Computed values

r2SCAN+rVV10 run on LiCu₅Br₆ (space group P3m1) finished: mean atomic volume = 22.0 Å³ per atom
r²SCAN run on YZr₂Ti₂ (space group P4/mbm) finished: mean atomic volume = 22.9 Å³ per atom
r²SCAN run on Gd₂Zn₁₇ (space group R3̄m) finished: mean atomic volume = 15.6 Å³ per atom; vs expt.: volume 16.19 Å³/atom (diffraction)
r²SCAN run on Eu₂Re₂O₇ (space group Ima2) finished: mean atomic volume = 12.9 Å³ per atom
r²SCAN run on NaAcOSe (space group P4/nmm) finished: mean atomic volume = 22.8 Å³ per atom
r2SCAN+U+rVV10 run on Na2LiCuBr5 (space group Cmc21) finished: mean atomic volume = 24.3 Å³ per atom
r2SCAN+U run on Ni₃Se₄O₁₀Cl₂ (space group C2/m) finished: mean atomic volume = 14.6 Å³ per atom
r²SCAN run on colusite Cu₁₃Ge₃MoS₁₆ finished: mean atomic volume = 17.8 Å³ per atom; vs expt.: volume 18.03 Å³/atom (293 K, diffraction)
r2SCAN+U run on AcRhPuO₆ (space group P312) finished: mean atomic volume = 15.1 Å³ per atom
r²SCAN run on YZr₂Fe (space group Immm) finished: mean atomic volume = 21.8 Å³ per atom
r2SCAN+rVV10 run on CuSe₆Br₂ (space group P1̄) finished: mean atomic volume = 25.8 Å³ per atom
r²SCAN run on ScZr₄Rh (space group C2/m) finished: mean atomic volume = 21.2 Å³ per atom
r²SCAN run on NiB₄ (space group Cm) finished: mean atomic volume = 7.5 Å³ per atom
r²SCAN run on B2 LuIr (space group Pm-3m) finished: mean atomic volume = 18.6 Å³ per atom; vs expt.: volume 18.50 Å³/atom (diffraction)
r²SCAN run on Zr₄FeAu (space group P4/mcc) finished: mean atomic volume = 20.2 Å³ per atom
r²SCAN run on TaCrGe (space group P6̄2m) finished: mean atomic volume = 15.2 Å³ per atom
r²SCAN run on Y₂Ni₄PdAs₃ (space group P4̄m2) finished: mean atomic volume = 15.8 Å³ per atom
r²SCAN run on La2Ni5Zn5 (space group Pmmm) finished: mean atomic volume = 15.7 Å³ per atom
r²SCAN run on PtGa₈O₈ (space group Fm3̄m) finished: mean atomic volume = 12.2 Å³ per atom
r²SCAN run on Hf₂Co₁₂Si₇ (space group P6̄) finished: mean atomic volume = 11.8 Å³ per atom
r²SCAN run on TiAt₂O₇ (space group Cmcm) finished: mean atomic volume = 14.5 Å³ per atom
r2SCAN+rVV10 run on Sr₄PtAsO (space group I4mm) finished: mean atomic volume = 26.6 Å³ per atom
r2SCAN+rVV10 run on SrNpAs₂ (space group R3̄m) finished: mean atomic volume = 27.8 Å³ per atom
r²SCAN run on Li₃SrCrN₃ (space group R3̄) finished: mean atomic volume = 11.5 Å³ per atom